DFT results

Within PBEsol, tetragonal ordered Ge0.5SiSn0.5C (I-4m2, no. 119) (remark: without LO-TO splitting) is found to have a top zone-centre optical mode of 607 cm-1.

tetragonal ordered AlP0.8Sb0.2 (I-4m2, no. 119) was studied in PET-OMat-S (machine-learned potential), where its average volume per atom equals 22 A^3/atom.

monoclinic ZnSiO3 (C2/m, no. 12) was studied in PET-OMat-S (machine-learned potential), where its VRH shear modulus G equals 62.65 GPa, its E_VRH equals 166.9 GPa, its polycrystalline Poisson's ratio ν (Hill average) equals 0.332, its longitudinal sound speed in the polycrystalline material equals 7.221 km s⁻¹, its polycrystalline transverse sound velocity equals 3.620 km s⁻¹ and its θD^el equals 564.4 K.

orthorhombic Co-Ga-Al compound CoGaAl2 (Cmcm, no. 63) was studied in SevenNet-l3i5 (machine-learned potential), where its formation enthalpy equals -0.4 eV per atom.

In4PSb3 (P-4m2) was studied in PET-OMat-S+D3(BJ) (machine-learned potential), where its elastic constant C44 equals 27.31 GPa, its polycrystalline Poisson's ratio ν (Hill average) equals 0.304, its empirically estimated Vickers hardness equals 3.031 GPa, its longitudinal sound speed in the polycrystalline material equals 3.615 km s⁻¹, its polycrystalline transverse sound velocity equals 1.917 km s⁻¹ and its θD^el equals 199.8 K.

tetragonal Zr-Pd-Au compound Zr2PdAu3 (P4mm, no. 99) was studied in PBEsol (remark: without LO-TO splitting), where its top zone-centre optical mode equals 214 cm-1.

Within PBEsol, monoclinic ordered Sc0.5In0.25Al0.25N (P2/m, no. 10) is found to have an electron band mass of 0.49 m0.

Within PET-OMat-S (machine-learned potential), rhombohedral Hf2InN (hafnium indium nitride) (R3m, no. 160) is found to have a θD^el of 336.9 K.

NaBC (P63/mmc) (+3% biaxial strain in the (0001) plane, other dimensions held) was studied in r2SCAN (remark: without LO-TO splitting), where its top zone-centre optical mode equals 942 cm-1.

TiAgCuSn (F-43m) was studied in LDA, where its density of states within about 0.2 eV of the Fermi energy equals 0.993 states/eV per atom and its average Fermi velocity equals 2.290 10⁵ m/s.

rhombohedral BiFeO3 (R3c) (-2% biaxial strain in the (0001) plane) was studied in LDA+U, where its computed electronic band gap equals 2.1 eV.

Within MACE-MPA-0 (machine-learned potential), orthorhombic Nb3CO2 (Amm2, no. 38) (remark: doubtful: it relaxed to a cell whose proportions differ from the given one's by over 8%) is found to have a highest phonon frequency at q = 0 for the cell used in the calculation of 465.2 cm-1.

rhombohedral AgGePSe (R3m, no. 160) was studied in WC (remark: doubtful: it includes the strain energy of another functional's geometry), where its formation enthalpy equals 0.0 eV per atom.

Within LDA, triclinic Cd2HgSeTe2 (P1, no. 1) is found to have an average volume per atom of 32 A^3/atom.

tetragonal Sc-In compound ScIn3 (I4/mmm, no. 139) (same cell size and shape as YIn3) was studied in HSEsol, where its density of states within about 0.2 eV of the Fermi energy equals 0.490 states/eV per atom and its average Fermi velocity equals 8.146 10⁵ m/s.

monoclinic ordered KTe0.5S1.5 (Cc, no. 9) was studied in HISS, where its computed lowest direct bandgap equals 3.637 eV.

rhombohedral MgPbSSe (R3m, no. 160) was studied in PET-OMAD-S (machine-learned potential) (remark: without LO-TO splitting), where its top zone-centre optical mode equals 232 cm-1.

Within HSE06, Sc6NiRu2Ir3 (C2/m) (+2% uniaxial strain along [010]) is found to have a density of states within about 0.4 eV of the Fermi energy of 0.279 states/eV per atom, a strain energy per atom of 4.765 meV per atom and a uniaxial stress (+ tensile, − compressive) of 4.612 GPa.

LaRhP (I41md) was studied in PBEsol, where its density of states within about 0.2 eV of the Fermi energy equals 0.556 states/eV per atom.

Ba2BiSbO6 (R-3) was studied in HISS, where its lowest optical-branch frequency at the BZ center (negative for an imaginary mode) equals 20.50 cm-1.

tetragonal Nb-Au compound Nb3Au (P4/mmm, no. 123) was studied in PBEsol, where its average volume per atom equals 17 A^3/atom. Experimentally, Nb3Au (Pm-3n) has a volume of 17.73 Å³/atom (diffraction).

Within PET-MAD-S 1.6 (machine-learned potential), monoclinic ordered Ta0.75Nb0.25Pd2 (C2/m, no. 12) is found to have a polycrystalline transverse sound velocity of 2.349 km s⁻¹ and a θD^el of 314.4 K.

Within MS-PBEl, tetragonal Fe-Al compound Fe4Al3 (I4/mmm, no. 139) is found to have a magnetization M of 1.3 Bohr magnetons per atom.

trigonal Li2TeI6 (P-31m, no. 162) was studied in rVV10, where its bulk modulus equals 16 GPa.